Comparing methods with experiment: volume

MnSO3·3H2O (P212121): expt.: 9.38 Å³/atom (295 K, diffraction) | calculated: r2SCAN+U+rVV10 9.07 Å³/atom
antifluorite Rb2Se (Fm-3m): expt.: 42.97 Å³/atom (diffraction) | calculated: PBE 44.55 Å³/atom; HSE06 43.72 Å³/atom; LDA 39.34 Å³/atom; mBEEF 44.22 Å³/atom; MACE-MPA-0 (machine-learned potential) 45.81 Å³/atom; r2SCAN 43.51 Å³/atom; SevenNet-0 (machine-learned potential) 44.78 Å³/atom; r2SCAN+D4 43.1 Å³/atom
EuV2O6(IO3) (Pbcm): expt.: 13.63 Å³/atom (100 K, diffraction) | calculated: r2SCAN 13.81 Å³/atom
C21H15BiO6 (R3): expt.: 10.52 Å³/atom (295 K, diffraction) | calculated: r2SCAN+rVV10 9.8 Å³/atom